MnAlGe (space group #62)
functional: HSE06
computed band gap: 1.72 eV
experiment: MnAlGe (P4/nmm): band gap 0 eV (metallic, no gap)

Ra2TeF2 (space group I4/mmm), (100) surface, 8.9 Å film
functional: HSE06
computed band gap: 0.95 eV